Calculated properties

scandium orthoaluminate (Pm-3m) by DFT-r2SCAN → mean atomic volume 9.4 Å^3/atom [measured: ScAlO3 (Pnma): volume 9.30 Å³/atom (293 K, diffraction)]
WMoTa2N2 (P4mm), SL with (m, n) = (1, 1) by PET-OMat-S (machine-learned potential) → mean atomic volume 12.6 Å^3/atom
Pb2CdHgS3Se (R3m), 1 + 1 superlattice by DFT-r2SCAN → mean atomic volume 24.2 Å^3/atom
Ir6WNb (P-3m1), SL with (m, n) = (2, 2) by DFT-PBEsol → mean atomic volume 14.4 Å^3/atom